Calculations on AlZnLiF6 (P312) with PW91 (remark: without LO-TO splitting) yield a highest zone-center phonon frequency of 539 cm⁻¹.
With SevenNet-l3i5 (machine-learned potential), we obtain for RuCoNiSi6 (P3m1) (remark: without LO-TO splitting) a highest zone-center phonon frequency of 406 cm⁻¹.
With MACE-MPA-0 (machine-learned potential), we obtain for Sc3InO6 (Cm) (remark: without LO-TO splitting) a highest zone-center phonon frequency of 630 cm⁻¹.
With Stillinger-Weber (force field), we obtain for HgCdTe2 (P-4m2) ((100) biaxial strain, ε = +2%) (remark: without LO-TO splitting) a highest zone-center phonon frequency of 190 cm⁻¹.
With SevenNet-0 (machine-learned potential), we obtain for cubic gallium arsenide (under uniaxial strain of +2% in the [110] direction) (remark: without LO-TO splitting) a highest zone-center phonon frequency of 216 cm⁻¹. As measured, unstrained GaAs (F-43m) has a highest zone-centre phonon of 269.1 cm⁻¹ (polycrystal, 295 K, micro-Raman).
Calculations on Ti2LaKO6 (Amm2) with PBE (remark: without LO-TO splitting) yield a highest zone-center phonon frequency of 709 cm⁻¹.
With PBE, we obtain for TiSiC2 (P3m1) ((0001) biaxial strain, ε = +2.4%) (remark: without LO-TO splitting) a highest zone-center phonon frequency of 800 cm⁻¹.
With PBEsol, we obtain for cubic AlBiO3 (at 4 gigapascals) (remark: without LO-TO splitting) a highest zone-center phonon frequency of 731 cm⁻¹.
With PBEsol, we obtain for δ-vanadium nitride (at the lattice parameters of VC) (remark: without LO-TO splitting) a highest zone-center phonon frequency of 349 cm⁻¹.
With MACE-MPA-0 (machine-learned potential), we obtain for Co2WTi (P4/mmm) (remark: without LO-TO splitting) a highest zone-center phonon frequency of 227 cm⁻¹.
With EAM (force field), we obtain for Mo3Ti (R-3m) (remark: without LO-TO splitting) a highest zone-center phonon frequency of 311 cm⁻¹.
Calculations on Na3Cl2Br (P-6m2) with SevenNet-0 (machine-learned potential) (remark: without LO-TO splitting) yield a highest zone-center phonon frequency of 209 cm⁻¹.
With r2SCAN, we obtain for cubic rubidium zinc fluoride (remark: without LO-TO splitting) a highest zone-center phonon frequency of 374 cm⁻¹.
With LDA, we obtain for dinickel silicide (Fm-3m) (remark: without LO-TO splitting) a highest zone-center phonon frequency of 415 cm⁻¹.
Calculations on SnGeTe2 (R-3m) ((0001) biaxial strain, ε = +1.2%) with MACE-MPA-0 (machine-learned potential) (remark: without LO-TO splitting) yield a highest zone-center phonon frequency of 137 cm⁻¹.
Calculations on TiHf2CN2 (Imm2) with PET-OMat-S (machine-learned potential) (remark: without LO-TO splitting) yield a highest zone-center phonon frequency of 628 cm⁻¹.
With PBE, we obtain for AlGaP2 (P3m1) (under uniaxial strain of +0.75% in the [11-20] direction) (remark: without LO-TO splitting) a highest zone-center phonon frequency of 434 cm⁻¹.
Calculations on GeCdZn4O6 (R3) with CHGNet 0.3.0 (machine-learned potential) (remark: without LO-TO splitting) yield a highest zone-center phonon frequency of 450 cm⁻¹.
With r2SCAN+rVV10, we obtain for MoWSe4 (P-6m2) ((0001) biaxial strain, ε = +4.5%) (remark: without LO-TO splitting) a highest zone-center phonon frequency of 337 cm⁻¹.
Calculations on Ni2PdFe (P4/mmm) with EAM (force field) (remark: without LO-TO splitting) yield a highest zone-center phonon frequency of 269 cm⁻¹.
Calculations on GaInHgTe4 (I-4) with PET-OMAD-S (machine-learned potential) (remark: without LO-TO splitting) yield a highest zone-center phonon frequency of 199 cm⁻¹.
Calculations on In3Ga2BN6 (Cm) with PET-OMat-S (machine-learned potential) (remark: without LO-TO splitting) yield a highest zone-center phonon frequency of 957 cm⁻¹.
With PET-OMat-S (machine-learned potential), we obtain for Al6NbTi (C2/m) (remark: without LO-TO splitting) a highest zone-center phonon frequency of 342 cm⁻¹.
Calculations on ZrSiC2 (P6_3mc) with SevenNet-l3i5+D3(BJ) (machine-learned potential) (remark: without LO-TO splitting) yield a highest zone-center phonon frequency of 742 cm⁻¹.